Calculated properties

We ran r2SCAN+U on Ba2V(BO3)2 [C2/m] and found that its ΔEf is -2.92 eV/atom.

When MgPd₄PtSb [P4/mmm] is calculated with r2SCAN, the absorptive part of the interband relative permittivity at 3 eV is 11 and the absorptive part of the interband relative permittivity at 5 eV is 5.1.

We ran HSE06 on Rb₂ZrW₃O₁₂ [R-3m] and found that its computed minimum direct band gap is 4.02 eV, its computed band gap with SOC is 3.75 eV and its computed Eg^dir (with SOC) is 4.00 eV.

We ran r2SCAN on aluminium oxide [Pbcn] and found that its principal EFG component Vzz at the Al site is 1.29 ×10²¹ V/m², its aluminum electric field gradient (EFG) asymmetry parameter is 0.69, its magnitude of CQ(Al) is 4.58 MHz and its highest Al NQR frequency is 1.28 MHz. When Al2O3 (C2/m) is measured, the quadrupole coupling is 6.4 MHz (for Al, for ²⁷Al at the tetrahedral site, the larger of two, by nuclear magnetic resonance, on a mixture with corundum).

When Ba₂TiTe₄ [P2₁/m] is calculated with r2SCAN+rVV10, the Ba 5p PDOS per atom integrated over occupied states is 6.0, the centre of gravity of the occupied Ba 5p states with respect to the top of the valence band is -13.12 eV, the Ti 3d PDOS per atom integrated over occupied states is 2.8, the centre of gravity of the occupied Ti 3d states with respect to the top of the valence band is -1.62 eV, the Te 5s PDOS per atom integrated over occupied states is 1.8 and the centre of gravity of the occupied Te 5s states with respect to the top of the valence band is -10.08 eV.

We ran r2SCAN on Ni12CuZn3 [P4/mmm] and found that its bare plasma frequency ωpl is 5.07 eV, its square root of the mean-square Fermi velocity is 3.95 ×10⁵ m/s, its ρ0 × λ is 9.01 ×10⁻¹⁶ Ω m², its lowest Drude plasma frequency is 4.90 eV, its maximum Drude plasma frequency is 5.15 eV and its product of resistivity and electron mean free path along the most favourable axis is 8.72 ×10⁻¹⁶ Ω m².

We ran r2SCAN+rVV10 on C₁₆H₁₅NO₅ [P2₁] and found that its electron effective mass along the a axis is 2.4 m_0 and its conduction-band effective mass normal to the (001) plane is 40 m_0.

We ran r2SCAN+rVV10 on PtP₂S₆ [C2] and found that its ⟨V_Bader⟩(Pt) is 16.2 Å³, its ⟨V_Bader⟩(P) is 10.9 Å³ and its ⟨V_Bader⟩(S) is 24.8 Å³.

When Na₂PuF₆ [Immm] is calculated with r2SCAN shifted to the HSE06 gap, the lowest photon energy with direct absorption coefficient α_dir ≥ 1 μm⁻¹ is 4.08 eV, the computed optical absorption onset relative to Eg is 0.52 eV, the lowest photon energy with direct absorption coefficient α_dir ≥ 10 μm⁻¹ is 6.77 eV, the α at 589 nm (direct transitions only) is 0.00 per μm and the ideal solar cell efficiency for a 0.5 μm thick absorber with direct absorption only is 0.0 %.

When yttrium orthoscandate [P6₃/mmc] is calculated with r2SCAN shifted to the HSE06 gap, the lowest photon energy with direct absorption coefficient α_dir ≥ 1 μm⁻¹ is 5.85 eV, the computed optical absorption onset relative to Eg is 0.94 eV, the lowest photon energy with direct absorption coefficient α_dir ≥ 10 μm⁻¹ is 6.87 eV, the α at 589 nm (direct transitions only) is 0.00 per μm and the ideal solar cell efficiency for a 0.5 μm thick absorber with direct absorption only is 0.0 %.

When C₁₇H₁₈ClNO [P-1] is calculated with r2SCAN+rVV10, the ΔE(VB1–VB2) is 0.17 eV.

When La₃Ir₃Ga₈ [Immm] is calculated with r2SCAN, the La 5d PDOS per atom integrated over occupied states is 2.2, the lanthanum 5d band centre (filled states only, Fermi level at zero) is -2.77 eV, the La 4f PDOS per atom integrated over occupied states is 0.2, the lanthanum 4f band centre (filled states only, Fermi level at zero) is -1.82 eV, the Ir 5d PDOS per atom integrated over occupied states is 8.0 and the iridium 5d band centre (filled states only, Fermi level at zero) is -2.73 eV.

We ran r2SCAN+rVV10 on InMo₃Te₃ [P6₃/m] and found that its abs. cross section per particle volume (small sphere in water, 400–700 nm) is 7.2 μm²/μm³ and its abs. cross section per particle volume (small sphere in water, 700–1350 nm) is 1.2 μm²/μm³.

When nickel(II) pyrovanadate [P2₁/c] is calculated with r2SCAN+U, the Weiss temperature is -0.92 K.

We ran r2SCAN+rVV10 on Hg₃OsF₆ [C2/m] and found that its DOS at the Fermi level is 0.091 per eV per atom.

When ScZn4Ga2 [Cmmm] is calculated with r2SCAN, the reflectivity at 450 nm is 62 %, the reflectivity at 550 nm is 62 %, the reflectivity at 633 nm is 59 % and the reflectivity at 650 nm is 60 %.

We ran r2SCAN on BaMg₃SiN₄ [I4₁/a] and found that its Ba 5p PDOS per atom integrated over occupied states is 5.9, its centre of gravity of the occupied Ba 5p states with respect to the top of the valence band is -11.91 eV, its Si 3p PDOS per atom integrated over occupied states is 1.1, its centre of gravity of the occupied Si 3p states with respect to the top of the valence band is -3.64 eV, its N 2p PDOS per atom integrated over occupied states is 4.9 and its centre of gravity of the occupied N 2p states with respect to the top of the valence band is -1.98 eV.

When ErPt [Pnma] is calculated with r2SCAN, the unscreened intraband plasma energy is 4.13 eV, the smallest principal value of unscreened ħω_p is 3.37 eV, the energy of the lowest-lying plasmon is 13.61 eV, the solar absorptivity of the opaque material is 44 %, the visible light transmittance of a 10 nm film is 33 % and the hyperbolic bandwidth is 0.00 eV.

When ZrMnCo₂Ir₂Al₂ [P-4m2] is calculated with r2SCAN, the ⟨V_Bader⟩(Zr) is 11.7 Å³, the ⟨V_Bader⟩(Mn) is 10.1 Å³, the ⟨V_Bader⟩(Co) is 13.9 Å³, the ⟨V_Bader⟩(Ir) is 24.9 Å³ and the ⟨V_Bader⟩(Al) is 5.9 Å³.

We ran r2SCAN on CaMg7Cu5 [Imm2] and found that its principal EFG component Vzz at the Ca site is 0.21 ×10²¹ V/m², its calcium electric field gradient (EFG) asymmetry parameter is 0.31, its magnitude of CQ(Ca) is 0.205 MHz and its highest Ca NQR frequency is 0.044 MHz.

When Sc8C4O [R-3m] is calculated with r2SCAN, the Sc 3d PDOS per atom integrated over occupied states is 1.7, the scandium 3d band centre (filled states only, Fermi level at zero) is -1.96 eV, the C 2p PDOS per atom integrated over occupied states is 3.5, the carbon 2p band centre (filled states only, Fermi level at zero) is -2.07 eV, the O 2p PDOS per atom integrated over occupied states is 5.0 and the oxygen 2p band centre (filled states only, Fermi level at zero) is -5.19 eV.

When ZnInCrS₄ [Imma] is calculated with r2SCAN, the electron effective mass along [010] is 0.66 m_0, the electron effective mass along the a axis is 0.76 m_0 and the effective mass of electrons along the crystallographic c axis is 2.3 m_0.

We ran r2SCAN on Ca₂Rh₆B [Fm-3m] and found that its Rh 4d PDOS per atom integrated over occupied states is 8.4, its rhodium 4d band centre (filled states only, Fermi level at zero) is -2.25 eV, its B 2p PDOS per atom integrated over occupied states is 2.4 and its boron 2p band centre (filled states only, Fermi level at zero) is -4.46 eV.

When Th2Fe2Sn2C [C2/m] is calculated with HSE06, the computed VBM–CBM gap is 0.00 eV.